Calculations on Co4N in Pm-3m (applied [001]–[110] shear of +2.25%) with DFT (PBE) yield a density of states within about 0.2 eV of the Fermi level of 1.324 states/eV per atom, a spin polarisation near the Fermi level of -80.91 %, a largest spin moment on one atom of 1.947 μB, an energy relative to the unstrained cell of 1.248 meV/atom and a shear stress of 1.758 GPa. In the lab, Co4N (Pm-3m) shows an ordered moment of 1.43 μB (film, for Co, 300 K, XMCD).

With WC, we obtain for BiPb in Pm-3m a density of states within about 0.2 eV of the Fermi level of 0.623 states/eV per atom and a mean Fermi velocity of 11.04 10⁵ m/s.

With DFT (r2SCAN), we obtain for CaHg2Sb2 in I4/mmm (under 2 GPa) a density of states within about 0.2 eV of the Fermi level of 0.460 states/eV per atom.

Calculations on SrZn2Ge2 in I4/mmm (-2% biaxial strain in the (001) plane) with DFT (r2SCAN) yield a density of states within about 0.2 eV of the Fermi level of 0.220 states/eV per atom, an energy relative to the unstrained cell of 6.296 meV/atom and a mean in-plane stress, positive in tension of -2.546 GPa.

Calculations on bcc K (under 2 GPa) with DFT (PBE) yield a density of states within about 0.2 eV of the Fermi level of 0.681 states/eV per atom, a mean Fermi velocity of 8.220 10⁵ m/s, a Drude plasma energy (mean over directions) of 4.618 eV and a resistivity times mean free path, ρλ (mean over directions) of 18.37 10⁻¹⁶ Ω m². Experiment gives K (bcc, Im-3m) at ambient pressure a plasma energy of 3.72 eV (optical).

Calculations on Ag2SnZn in Fm-3m with MS2 yield a density of states within about 0.2 eV of the Fermi level of 0.328 states/eV per atom and a mean Fermi velocity of 10.85 10⁵ m/s.

With PW91, we obtain for Na2Mg2GeSe in Pmm2 a density of states within about 0.2 eV of the Fermi level of 0.181 states/eV per atom.

With DFT (LDA), we obtain for Cd2Ge in Fm-3m a density of states within about 0.2 eV of the Fermi level of 0.241 states/eV per atom, a mean Fermi velocity of 9.728 10⁵ m/s, a shear modulus (Hill average) of 10.51 GPa, a Young's modulus (Hill average) of 29.88 GPa, an elastic constant C11 of 74.75 GPa and an elastic constant C12 of 57.96 GPa.

Calculations on Bi2Hf3S3 in P-62m with r2SCAN+rVV10 yield a density of states within about 0.2 eV of the Fermi level of 0.164 states/eV per atom.

With DFT (LDA), we obtain for ordered Hf0.2Zr0.8N in R-3m (+2% (0001) biaxial strain) a density of states within about 0.2 eV of the Fermi level of 0.337 states/eV per atom.

Calculations on C3Nb2Ta in Cm (same cell size and shape as TaNb2N3) with DFT (r2SCAN) yield a density of states within about 0.2 eV of the Fermi level of 0.705 states/eV per atom.

Calculations on Co7Pd3 in P3m1 (-1% uniaxial strain along [1-100]) with DFT (PBE) yield a density of states within about 0.2 eV of the Fermi level of 0.935 states/eV per atom, a spin polarisation near the Fermi level of -66.93 %, a largest spin moment on one atom of 1.896 μB, an energy relative to the unstrained cell of 0.857 meV/atom and a uniaxial stress, positive in tension of -2.275 GPa.

Calculations on NbS2 in P-3m1 with r2SCAN+rVV10 yield a density of states within about 0.2 eV of the Fermi level of 0.593 states/eV per atom and a mean Fermi velocity of 4.540 10⁵ m/s.

With DFT (PBE), we obtain for Co3Fe4Pt in P4/mmm a density of states within about 0.2 eV of the Fermi level of 0.969 states/eV per atom, a spin polarisation near the Fermi level of -68.78 % and a largest spin moment on one atom of 2.821 μB.

Calculations on ordered PbGe0.5Si2.5 in Cm ([010] axis strained uniaxially by -1%) with r2SCAN+rVV10 yield a density of states within about 0.2 eV of the Fermi level of 0.071 states/eV per atom.

Calculations on CuRuSeTe in R3m with DFT (PBE) yield a density of states within about 0.2 eV of the Fermi level of 0.500 states/eV per atom and a mean Fermi velocity of 4.061 10⁵ m/s.